BeMg3S4 [I-42m, tetragonal]
functional: vdW-DF2
volume: 21.1 Å³ per atom

Ta2IrNi8 [C2/m, monoclinic], -0.75% biaxial strain in the (001) plane
functional: PET-OMat-S (machine-learned potential)
volume: 12.2 Å³ per atom

Cr2TaMoC4 [Pmm2, orthorhombic], Pmm2 order with 67% unlike pairs
functional: DFT (PBEsol)
volume: 9.5 Å³ per atom

Mg2AgAuO4 [Cmmm, orthorhombic]
functional: DFT (r2SCAN)
volume: 11.8 Å³ per atom

BeHgZn2S3Se [Cm, monoclinic]
functional: DFT (PBEsol)
volume: 20.0 Å³ per atom

silica (SiO2) [P212121, orthorhombic]
functional: Tersoff (force field)
volume: 15.3 Å³ per atom
experiment: volume = 15.57 Å³/atom (diffraction)

Sc3PSe2 [C2/c, monoclinic]
functional: DFT (r2SCAN)
volume: 19.9 Å³ per atom

Pb3HgTe4 [P4/mmm, tetragonal], at 2 GPa
functional: DFT (PBEsol)
volume: 30.7 Å³ per atom